modified Tersoff (force field) run on hexagonal diamond Si (P63/mmc), +2.4% uniaxial strain along [1-100], other dimensions held (remark: without LO-TO splitting) finished: maximum zone-center phonon frequency (no LO-TO splitting) = 608 cm-1; vs observed: unstrained Si (4-layer polytype, P63/mmc): highest zone-centre phonon = 516 cm⁻¹ (powder, Raman at room temperature)
DFT-LDA run on tetragonal FeTe (P4/nmm, no. 129) finished: net magnetic moment μ = 0.69 μB per atom
GFN1-xTB (tight binding) run on Ge3C (P21/m) (remark: without LO-TO splitting) finished: maximum zone-center phonon frequency (no LO-TO splitting) = 566 cm-1
r2SCANh run on hafnium zirconium oxide (HfZrO4) (R-3m, no. 166) finished: calculated band gap = 4.86 eV
PBE0 run on silver aluminum sulfide (AgAlS2) (R3m, no. 160) finished: calculated band gap = 3.31 eV; vs observed: AgAlS2 (I-42d): band gap = 3.19 eV (the energy of the direct band-edge exciton, at 300 K, by thermoreflectance spectroscopy, on a single crystal)
DFT (PBEsol) run on TaNbN (P4/nmm) finished: cell volume per atom = 12.9 Å^3/atom
DFT-LDA run on rutile HfO2 (P42/mnm, no. 136) finished: ΔHf = -4.07 eV/atom; vs observed: HfO2 (monoclinic, P21/c): formation enthalpy = -1144.7 kJ/mol (298 K)
PBE+D3(BJ)+SOC run on alpha-Sn (Fd-3m), -1.5% uniaxial strain along [111] finished: calculated band gap = 0.00 eV; vs observed: unstrained Sn (α, Fd-3m): band gap = 0.0 eV (0 K)